First-principles data

cubic MgHfAu2 intermetallic (Fm-3m)
functional: AM05
lowest optical phonon frequency at Γ (imaginary shown as negative): 71.67 cm^-1

orthorhombic Na2LiTlI4 (sodium lithium thallium iodide) (Cmmm), (010) plane strained biaxially by +1%, remaining dimensions unchanged
functional: r2SCAN meta-GGA
lowest optical phonon frequency at Γ (imaginary shown as negative): 33.25 cm^-1
average electronic part of the relative permittivity: 3.834
orientationally averaged refractive index in the long-wavelength limit: 1.958

Sc6Bi2SbS3 (C2/m), -0.8% uniaxial strain along [010]
functional: DFT (PBEsol)
lowest optical phonon frequency at Γ (imaginary shown as negative): 70.00 cm^-1

monoclinic Zn4HgSeTe4 (Cm), under biaxial strain of +1.5% in the (001) plane
functional: DFT (PBEsol)
lowest optical phonon frequency at Γ (imaginary shown as negative): 27.73 cm^-1

hexagonal MgZnO2 (magnesium zinc oxide) (P-6m2), at 1.5 GPa
functional: DFT (PBEsol)
lowest optical phonon frequency at Γ (imaginary shown as negative): 198.1 cm^-1
κl,avg (300 K): 29.50 W/m·K
basal-plane (⊥ c) lattice thermal conductivity at room temperature: 23.85 W/m·K
lattice thermal conductivity κL along c at room temperature: 40.80 W/m·K
κl,avg (300 K, no isotope scattering): 30.74 W/m·K

YAP (yttrium orthoaluminate), under biaxial strain of -1.6% in the (001) plane
functional: DFT (PBEsol)
lowest optical phonon frequency at Γ (imaginary shown as negative): 129.9 cm^-1
average electronic part of the relative permittivity: 4.172
orientationally averaged refractive index in the long-wavelength limit: 2.043
measured: unstrained YAlO3 (Pnma): refractive index 1.95 (single crystal, at 370 nm, Ce-activated); unstrained YAlO3 (orthorhombic distorted perovskite (Pbnm), Pnma): electronic permittivity 3.677 (single crystal, along a, 300 K, spectroscopic ellipsometry)

trigonal Zn5MgSe4Te2 (P3m1)
functional: r2SCAN meta-GGA
lowest optical phonon frequency at Γ (imaginary shown as negative): 26.74 cm^-1

SrCr2C2 (I4/mmm), +1% biaxial strain in the (001) plane
functional: HSE06 hybrid DFT
lowest optical phonon frequency at Γ (imaginary shown as negative): 70.89 cm^-1